Formula; Symmetry; System; expt.; Method; Remark; Result
HfTiO4 (hafnium titanate); R-3m; at p = 15 GPa; -; GGA-PBEsol; -; average electron effective mass 0.86 m_0
CsRbPdIBr5; Imm2; -; -; SevenNet-0 (machine-learned potential); -; compression modulus 9 GPa
YLuSi2O7; C2; +2% [001] uniaxial strain; -; GGA-PBEsol; -; volume 12.7 Å³ per atom
SnS; Imm2; -1.2% biaxial strain in the (010) plane; unstrained SnS (alpha-SnS, orthorhombic Pnma): band gap 1.05 eV; B3LYP; doubtful: the step to a band edge, which was taken from another method's bands, may not hold here; calculated bandgap 1.13 eV
MoSi2-type Au2Al; I4/mmm; -; -; PBE+D3(BJ); -; frequency of the lowest Γ-point optical mode (negative values denote imaginary frequencies) 91.65 cm-1
ilmenite-type zinc metastannate; -; ε_biax = +1.5% in the (0001) plane; -; rigid-ion Morse (force field); -; "strain energy 5.379 meV atom⁻¹; ⟨σ∥⟩ (tension positive) 5.024 GPa"
IrCu3; Pmm2; -; -; GGA-PBEsol; doubtful; density 13.06 g/cm3
tetragonal tungstic oxide; P4/nmm; ε_biax = -4.5% in the (110) plane; -; GGA-PBE; -; "strain energy 98.61 meV atom⁻¹; ⟨σ∥⟩ (tension positive) -27.89 GPa"
Li2TaNbO6; R3; +3% biaxial strain in the (0001) plane; -; GGA-PBE; -; "strain energy 19.12 meV atom⁻¹; ⟨σ∥⟩ (tension positive) 8.433 GPa"
ZnIn2S4; Fd-3m; +1.6% uniaxial strain along [111]; -; PET-OMAD-S (machine-learned potential); -; "strain energy 1.825 meV atom⁻¹; longitudinal stress in uniaxial tension (+) or compression (−) 1.732 GPa"
HfNb3S4O4; Cmmm; -; -; LDA; -; mean density of states in a window of roughly ±0.4 eV centred on EF 0.487 states/eV per atom
MnAu2; I4/mmm; ε_biax = +3% in the (001) plane; "unstrained MnAu2 (body-centred tetragonal, I4/mmm): density 15.33 g/cm³ (powder, Debye-Scherrer X-ray diffraction); unstrained MnAu2 (I4/mmm): a = 3.37 Å"; GGA-PBEsol; -; "lattice parameter a 3.445 Å; density 14.92 g/cm3; average nearest-neighbor distance ⟨dNN⟩ 2.763 Å; shortest Mn–neighbor distance in the first coordination shell 2.796 Å; (001) out-of-plane strain -3.230 %"